{"formula": "Y2Zn3Ge4", "sg": "Cmce, orthorhombic", "xc": "r²SCAN", "cell volume per atom [Å³ per atom]": 18.7}
{"formula": "Zr2Cu", "sg": "C2/m, monoclinic", "experiment": "Zr2Cu (I4/mmm): volume 19.33 Å³/atom (diffraction)", "xc": "r²SCAN", "cell volume per atom [Å³ per atom]": 19.5}
{"formula": "TbPdIn", "sg": "P-62m, hexagonal", "xc": "r²SCAN", "cell volume per atom [Å³ per atom]": 21.8}
{"formula": "La5Ni6Al11", "sg": "Cmmm, orthorhombic", "xc": "r²SCAN", "cell volume per atom [Å³ per atom]": 18.6}
{"formula": "YZn3", "sg": "Pmmn, orthorhombic", "experiment": "YZn3 (Pnma): volume 18.62 Å³/atom (diffraction)", "xc": "r²SCAN", "cell volume per atom [Å³ per atom]": 18.4}
{"formula": "Li2Ag2Au2InAl", "sg": "P-4m2, tetragonal", "xc": "r²SCAN", "cell volume per atom [Å³ per atom]": 16.4}
{"formula": "Mo3Te2Se2S2", "sg": "P3m1, trigonal", "xc": "r2SCAN+rVV10", "cell volume per atom [Å³ per atom]": 21.9}
{"formula": "Ba2CaF6", "sg": "Immm, orthorhombic", "xc": "r²SCAN", "cell volume per atom [Å³ per atom]": 17.6}